- γ-TaNO: SevenNet-0+D3(BJ) (machine-learned potential) volume 13.6 Å³ per atom [measured: volume 13.51 Å³/atom (diffraction)]
- PtNb2Si2 (#71): r2SCAN meta-GGA volume 15.3 Å³ per atom